Crystal; Space group; Case; observed; Functional; Remark; Highest optical phonon frequency at Γ [cm^-1]
ZrS2; -; freestanding sheet, +1% in-plane biaxial strain; -; DFT-PBEsol; without LO-TO splitting; 335
NaCl-type SrO; -; at 10 GPa; SrO (Fm-3m) at ambient pressure: highest zone-centre phonon 224 cm⁻¹; PBE+D3; "doubtful; without LO-TO splitting"; 257
tetragonal InAu; P4/mmm; +3% strain along [001], no Poisson relaxation; -; DFT-PBE; without LO-TO splitting; 74
trigonal ordered In0.5Sc0.5N; P3m1; -; -; SevenNet-0 (machine-learned potential); without LO-TO splitting; 552
wurtzite AlN; -; +1.5% equibiaxial strain in (0001); AlN (F-43m): highest zone-centre phonon 646 cm⁻¹ (film, infrared spectroscopic ellipsometry); DFT-PBEsol; without LO-TO splitting; 701
Tl3AsSe2S; Cm; +1.6% uniaxial strain along [001]; -; DFT-PBE; without LO-TO splitting; 324
tetragonal ZnSnTe2; P-4m2; -; -; PET-MAD-S 1.6 (machine-learned potential); without LO-TO splitting; 160
monoclinic Hf3CN2; P2_1/m; -; -; PET-OMAD-S (machine-learned potential); without LO-TO splitting; 634
rhombohedral ordered Ga0.5Al0.5N; R3m; -; -; DFT-PBE; without LO-TO splitting; 692
orthorhombic MoNb; Cmmm; at 16 GPa; -; MACE-MPA-0 (machine-learned potential); without LO-TO splitting; 278
Sr2HfTiO6; Amm2; -; -; SevenNet-l3i5 (machine-learned potential); without LO-TO splitting; 740
Sr2ZrSnO6; I4/m; -1.6% uniaxial strain along [001]; -; DFT-PBEsol; without LO-TO splitting; 801
rhombohedral ordered Ba0.5Ca0.5FCl; R3m; -; -; SevenNet-l3i5 (machine-learned potential); without LO-TO splitting; 285
monoclinic AgNaH2O2; Pm; -; -; SevenNet-l3i5 (machine-learned potential); without LO-TO splitting; 3692
tetragonal SnS2; I-42d; +2.4% equibiaxial strain in (001); unstrained SnS2 (P-3m1): highest zone-centre phonon 339 cm⁻¹ (single crystal, room-temperature far-infrared reflectivity); DFT-r2SCAN; without LO-TO splitting; 359
orthorhombic ZnPtIn; Imma; -; -; PET-OMat-S (machine-learned potential); without LO-TO splitting; 254
orthorhombic GaCu2Ag3Pd2; Pmmm; -; -; PET-OMat-S (machine-learned potential); without LO-TO splitting; 197
B2 PdAl; Pm-3m; -1% biaxial strain in the (110) plane; -; DFT-PBE; without LO-TO splitting; 243
1T-NbTe2; P-3m1; -3% biaxial strain in the (0001) plane; unstrained NbTe2 (monoclinic distorted 1T, C2/m): highest zone-centre phonon 254.1 cm⁻¹ (Raman spectroscopy); vdW-DF-C09; without LO-TO splitting; 267
rock-salt MgSe; Fm-3m; -0.75% uniaxial strain along [110]; -; DFT-r2SCAN; without LO-TO splitting; 189
Sc3BiSe2Te4; -; freestanding sheet; -; PET-MAD-S 1.6 (machine-learned potential); without LO-TO splitting; 252
W2Ta; Fmmm; on the lattice of W2Mo; -; PET-MAD-S 1.6 (machine-learned potential); without LO-TO splitting; 181
trigonal TiSiC2; P3m1; -; -; PET-OMAD-S+D3(BJ) (machine-learned potential); without LO-TO splitting; 835
trigonal Nb2W; P-3m1; +0.5% equibiaxial strain in (0001); -; DFT-PBE; without LO-TO splitting; 213
Al2AsBi; R3m; -; -; PET-OMAD-S (machine-learned potential); without LO-TO splitting; 338
tetragonal Na3AsSe4; P-42_1c; -; -; PET-OMat-S (machine-learned potential); without LO-TO splitting; 290
cubic RbI; Fm-3m; in the RbBr lattice; RbI (Fm-3m): highest zone-centre phonon 76 cm⁻¹ (film, far-infrared transmission); revPBE; without LO-TO splitting; 86
trigonal Al2NP; P3m1; +2% (0001) biaxial strain, out-of-plane dimension fixed; -; PET-MAD-S 1.6 (machine-learned potential); without LO-TO splitting; 647
cubic ZrO2; -; -; ZrO2 (monoclinic, P21/c): highest zone-centre phonon 753 cm⁻¹ (powder, Raman spectroscopy); DFT-PBEsol; without LO-TO splitting; 566
ScF3; Pm-3m; -; highest zone-centre phonon 520 cm⁻¹ (powder, infrared absorption band); DFT-PBE; without LO-TO splitting; 432
trigonal Co2RhIr; P3m1; -; -; SevenNet-l3i5 (machine-learned potential); without LO-TO splitting; 296
KTaO3; R-3; -; KTaO3 (Pm-3m): highest zone-centre phonon 543 cm⁻¹ (powder, 300 K, infrared reflectivity); PET-MAD-S 1.6+D3(BJ) (machine-learned potential); without LO-TO splitting; 787